Simulation summary

compound & space group & system & lab value & functional & remark & result \\
\hline
SrMg$_8$Ir$_4$ & I4/mmm & neutral boron interstitial defect (B$_{i}$), simulation box of 52 atoms & - & PBEsol & doubtful: the cells may differ in a second way, such as a distortion that only some of them made, so their differences needn't come from the stated change & density of states within about 0.4 eV of the Fermi level 0.596 states/eV per atom \\
RuCuAl3 & I4mm & (110) surface, 6.6 Å film & - & PBEsol & - & work function 4.62 eV \\
β′-MoO3 & P21/c & La substituting for Mo (site 2 of 2), 1 in 8 & undoped MoO3 (α): band gap 3.0 eV (approximate, reported values vary from 2.7 to 3.2 eV) & SCAN0 & doubtful & calculated widest gap near the Fermi level 2.820 eV \\
Ba2Ir3O8 & C2/m & neutral Ir interstitial, 26-atom cell, from the pure elements & - & PBEsol & - & formation energy 4.04 eV \\
cubic strontium titanium trioxide & - & copper substituting for titanium (Cu$_{Ti}$), 1 in every 7 substituted & - & PBEsol & - & net spin moment of the cell 1.025 μB; largest spin moment on one atom 0.450 μB \\
LaNiCu2 & R3m & (11-20) surface, 8.2 Å film & - & HSE06 & - & work function 3.30 eV \\
InGa$_4$As$_4$Sb & Cm & - & - & PET-OMat-S (machine-learned potential) & - & shear modulus (Hill average) 32.24 GPa; Young's modulus (Hill average) 80.50 GPa; Poisson's ratio (Hill average) 0.248; Vickers hardness (empirical estimate) 4.868 GPa; longitudinal speed of sound in a polycrystal 4.311 km/s; transverse speed of sound in a polycrystal 2.494 km/s \\
Y$_3$Fe$_8$Ni & R$\bar{3}$m & neutral yttrium vacancy (V$_{Y}$) (20-fold site), 36 atoms per supercell, pure elements as reference & - & PBEsol & - & formation energy 4.46 eV \\
(001)-oriented LiBiF$_4$ surface & I4$_1$/a & t$_{film}$ = 5.6 Å & - & HSE06 & - & electron affinity 2.74 eV \\
(110)-oriented TiTa$_2$NbC$_4$ surface & P4mm & t$_{film}$ = 11.0 Å & - & BEEF-vdW & doubtful: it includes the strain energy of another functional's geometry & surface energy 1.70 J/m2 \\
RbF$_2$ & I4/mmm & barium substituting for rubidium (Ba$_{Rb}$), 1 in every 8 substituted & - & r²SCAN & - & lattice constant a 3.850 Å; lattice constant c 7.474 Å; mean distance from the doped site to its 10 nearest neighbours 2.725 Å; change in volume per atom -1.259 % \\
InGa$_3$TeSe$_3$ & P1 & neutral selenium-on-tellurium antisite (Se$_{Te}$) (site 1 of 2), 32 atoms per supercell, pure elements as reference & - & optPBE-vdW & doubtful: it includes the strain energy of another functional's geometry & formation energy -0.60 eV \\
K$_3$Rb$_2$AuO$_2$Te & P$\bar{4}$m2 & - & - & r²SCAN & doubtful & hole mass (harmonic mean over directions) 2.091 m_e \\
(11$\bar{2}$0)-oriented AgCu$_2$ surface & P3$_1$12 & t$_{film}$ = 8.4 Å & - & r²SCAN & - & mean distance to the nearest neighbour 2.539 Å; distance between the film's outermost nuclei 7.619 Å; shortest distance between two atoms 2.446 Å \\
dinickel orthosilicate spinel & - & lithium substituting for silicon (Li$_{Si}$), 1 in every 4 substituted & - & EV93 & - & net spin moment of the cell 13 μB; largest spin moment on one atom 1.513 μB \\
InGa$_3$N$_2$As$_2$ & Pm & neutral indium-on-arsenic antisite (In$_{As}$) (next to 3 Ga and 1 In), simulation box of 32 atoms & - & LDA & - & density of states within about 0.4 eV of the Fermi level 0.169 states/eV per atom \\
Rb$_2$AsP$_2$ & Fmmm & neutral rubidium vacancy (V$_{Rb}$) (8-fold site), simulation box of 50 atoms & - & B1WC & - & calculated widest gap near the Fermi level 0.968 eV; largest spin moment on one atom 0.042 μB \\
La$_3$RhAl$_3$Ge$_2$ & P31m & neutral lanthanum vacancy (V$_{La}$), simulation box of 27 atoms & - & HSE06 & - & density of states within about 0.4 eV of the Fermi level 0.288 states/eV per atom \\
WSTe & R3m & sheet, 2 layers & - & r²SCAN+rVV10+SOC & doubtful & ionization potential 3.68 eV \\
K2TeI2Br2 & Fmmm & - & - & PET-MAD-S 1.6 (machine-learned potential) & - & volume 39.4 Å³/atom \\
InGa4Al3As8 & Pm & - & - & M06-SX & - & calculated widest gap near the Fermi level 1.722 eV; calculated gap between filled and empty levels 1.722 eV \\
body-centered cubic wolfram & - & - & volume 15.85 Å³/atom (298 K, diffraction) & r²SCAN & - & volume 16.0 Å³/atom \\
A15 Mo3Ge & Pm-3n & Y substituting for Mo, 1 in 24 & - & HISS & - & density of states within about 0.4 eV of the Fermi level 0.377 states/eV per atom \\
Sc$_3$Se & Cmcm & - & - & r²SCAN & - & elastic Debye temperature 385.7 K \\
USbTe & P4/nmm & - & saturation moment per atom 0.64 μB (5 K, spontaneous moment from easy-axis magnetisation) & PBEsol+SOC & - & magnetic moment 0.69 μB/atom \\
RaCuB2O5 & C2 & - & - & rev-vdW-DF2+U & - & largest spin moment on one atom 0.688 μB \\
CaHOF & Pmn21 & (100) surface, 7.0 Å film & - & r²SCAN & - & surface energy 0.82 J/m2 \\
CuZn8 & I4/mmm & (110) surface, 11.4 Å film & - & rMS-RPBEl & doubtful & density of states within about 0.2 eV of the Fermi level 0.332 states/eV per atom \\
TiVCl$_6$ & C2/m & cobalt substituting for vanadium (Co$_{V}$), 1 in every 4 substituted & - & r²SCAN+rVV10 & - & net spin moment of the cell 0.000 μB; largest spin moment on one atom 2.588 μB \\
Pd$_4$Cu$_3$As & I4/mmm & neutral arsenic vacancy (V$_{As}$), 32 atoms per supercell, pure elements as reference & - & PBEsol & - & formation energy 1.59 eV \\
Si$_4$PN$_3$ & C2/m & - & - & MS-B86bl & doubtful: it includes the strain energy of another functional's geometry & formation energy -0.32 eV/atom \\
WC-type ruthenium monoboride & - & vanadium substituting for ruthenium, 1 in every 18 substituted & - & HISS & - & density of states within about 0.4 eV of the Fermi level 0.206 states/eV per atom \\